Simulation summary

At the rVV10 level, CsCl-type FeAl shows an aggregate shear modulus of 97.2 GPa, a tensile modulus (isotropic) of 247 GPa, an orientation-averaged Poisson's ratio of 0.271, a stiffness matrix element C11 of 254 GPa, a stiffness matrix element C12 of 142 GPa and a stiffness matrix element C13 of 142 GPa. In experiments on it, the Young's modulus is 263 GPa (ordered bcc). At the PBE level, tetragonal holmium vanadium oxide HoVO₄ [I4₁/amd] shows an aggregate shear modulus of 50.9 GPa, a tensile modulus (isotropic) of 135 GPa, an orientation-averaged Poisson's ratio of 0.328, a stiffness matrix element C11 of 235 GPa, a stiffness matrix element C12 of 46.4 GPa and a stiffness matrix element C13 of 84.1 GPa. When it is measured, the C11 is 246.4 GPa.